Computed values

tetragonal europium(II) tungstate (I4_1/a, No. 88) by HSE06+D3 (remark: D3 may have made this false) -> mean atomic volume 14.2 Å³ per atom
MoPt2-type VPt2 (Immm) by HSEsol -> mean atomic volume 14.2 Å³ per atom; vs experimental value: volume = 14.39 Å³/atom (diffraction)